Within PET-OMat-S (machine-learned potential), HfZr2Fe7Co2 [C2] is found to have a volume of 14 Å³ per atom.
Within DFT-r2SCAN, a (10-10)-oriented MoPd5 surface [#189] (slab thickness = 4.1 Å) is found to have a density of states within about 0.2 eV of the Fermi level of 1.586 states/eV per atom.
AuCa3Pd2 [#65] was studied in r2SCAN+SOC, where its energy of formation equals -0.7 eV per atom.
The (110) surface of ZnGeN2 [I-42d] (6.4 Å film) was studied in SOGGA, where its electron affinity equals 4.3 eV.
Within DSH, BiMnO5V [#2] is found to have a calculated widest gap near the Fermi level of 4.816 eV, a calculated gap between filled and empty levels of 4.816 eV and a largest spin moment on one atom of 4.666 μB. Experimentally, it has a band gap of 1.8 eV (powder, diffuse reflectance).
a (100)-oriented N5Sc4Y surface [#12] (slab thickness = 18.6 Å) was studied in rVV10, where its ionization potential equals 4.1 eV.
Within DFT (LDA), the point defect Si_B in AlBIn2Sb4 [#25] (substituted fraction x = 1/4) (remark: doubtful: it includes the strain energy of another functional's geometry) is found to have a substitution energy of -1.1 eV.
Within DFT-r2SCAN, a (110)-oriented Al3Co2Ti surface [#123] (slab thickness = 4.0 Å) is found to have a net moment of 0.5 μB per atom.
The point defect Pb_Nb in C15 Co2Nb [#227] (substituted fraction x = 1/8) was studied in DFT-r2SCAN, where its substitution energy equals 1.6 eV.
The point defect Hf_Cu[0] in CuHfInNi [#164] (32-atom simulation cell) was studied in WC, where its density of states within about 0.4 eV of the Fermi level equals 0.572 states/eV per atom.
Within rev-vdW-DF2, a (110)-oriented N4V3W3 surface [#99] (slab thickness = 4.1 Å) (remark: doubtful: it includes the strain energy of another functional's geometry) is found to have a surface energy of 1.8 J/m².
Within DFT-r2SCAN, the point defect Sn_Al (site 1 of 2) in Al3GaP4 [#25] (substituted fraction x = 1/12) (remark: doubtful) is found to have a substitution energy of 2.5 eV.